Calculated properties

Within PET-OMat-S (machine-learned potential), GST-124 (GeSb2Te4) (#166) (-2.4% biaxial strain parallel to (0001)) is found to have a volume of 29.7 Å³/atom.
Within MACE-MPA-0 (machine-learned potential), Co3Ni4Cu3 (#156) (+2% biaxial strain parallel to (0001)) is found to have a volume of 11.5 Å³/atom.
Within LDA, Ga2NP (P-6m2) is found to have a volume of 18.9 Å³/atom.
Within PBE, LuFeIn3 (#123) is found to have a volume of 21.2 Å³/atom.
AlBN2 (#12) (P = 4.5 GPa) was studied in LDA, where its volume equals 9.2 Å³/atom.
Within r2SCAN, KLaSn2O6 (#123) (+2% biaxial strain parallel to (001)) is found to have a volume of 13.8 Å³/atom.
Within MACE-MPA-0+D3(BJ) (machine-learned potential), wurtzite cadmium(II) selenide (#186) is found to have a volume of 29.0 Å³/atom. When it is measured, the volume is 28.05 Å³/atom (diffraction).
ordered GeS0.5Se0.5 (#11) was studied in LDA, where its volume equals 20.4 Å³/atom.
Within LDA, Mo3S4Se2 (P3m1) is found to have a volume of 17.5 Å³/atom.
Within PBEsol, HfSi3C2Ge2 (#38) is found to have a volume of 16.1 Å³/atom.
ordered Ga0.8Al0.2P (#8) (-1% biaxial strain parallel to (001)) was studied in SevenNet-0 (machine-learned potential), where its volume equals 20.7 Å³/atom.
Within PBEsol, GeSSe (#5) (C2 ordering) is found to have a volume of 25.1 Å³/atom.
ordered Sc0.25In0.25Al0.5N (#10) (+2% biaxial strain parallel to (001)) was studied in PBE, where its volume equals 10.7 Å³/atom.
Within PBEsol, AgMnP (#189) is found to have a volume of 15.0 Å³/atom.
Within PBEsol, awaruite (Ni3Fe) is found to have a volume of 10.6 Å³/atom. Measurements on Ni3Fe (Pm-3m) find a volume of 11.14 Å³/atom (diffraction).
InSn (P63/mmc) (+1% biaxial strain in the (11-20) plane) was studied in r2SCAN, where its volume equals 29.0 Å³/atom.
Within PBE, LiC (#71) (+2% biaxial strain parallel to (001)) is found to have a volume of 12.2 Å³/atom. Experimentally, unstrained LiC (Immm) has a volume of 11.99 Å³/atom (diffraction).
SrMnCu9P4 (#12) was studied in PBE, where its volume equals 14.4 Å³/atom.
CsNbS3 (#221) was studied in r2SCAN, where its volume equals 23.9 Å³/atom.
Within MACE-MPA-0 (machine-learned potential), BaZrTe3 (#194) is found to have a volume of 34.3 Å³/atom.
BaPbSn2O6 (Pmm2) was studied in LDA, where its volume equals 13.5 Å³/atom.
BP (Fm-3m) was studied in PET-OMat-S (machine-learned potential), where its volume equals 9.7 Å³/atom. In the lab, BP (F-43m) shows a volume of 11.68 Å³/atom (diffraction).
Within r2SCAN, GeSi2O6 (C2) is found to have a volume of 12.9 Å³/atom.
Within PBEsol, ZrSiC2 (#186) (-3% biaxial strain parallel to (0001)) is found to have a volume of 12.5 Å³/atom.
Ga3AlAs4 (Cc) was studied in GFN1-xTB (tight binding), where its volume equals 23.4 Å³/atom.
Al2B2As3P (P-6m2) was studied in r2SCAN+D3(BJ), where its volume equals 18.6 Å³/atom.
Within PBE, LiFePO4 (R-3) (remark: not the ground state) is found to have a volume of 11.8 Å³/atom. Measurements on LiFePO4 (Pnma) find a volume of 10.40 Å³/atom (293 K, diffraction).
MgRuP2 (#160) (P = 3 GPa) was studied in PBE, where its volume equals 20.1 Å³/atom.
Within PET-OMat-S (machine-learned potential), Co2CuAl2 (R-3m) (-1.2% biaxial strain in the (0001) plane) is found to have a volume of 12.4 Å³/atom.
Cr23C6-type Ni20Al3B6 was studied in PBE, where its volume equals 9.9 Å³/atom.
Within r2SCAN, Pb2Sn8Se5Te5 (Cm) is found to have a volume of 31.0 Å³/atom.
HfCoB (#189) was studied in optB88-vdW, where its volume equals 11.8 Å³/atom.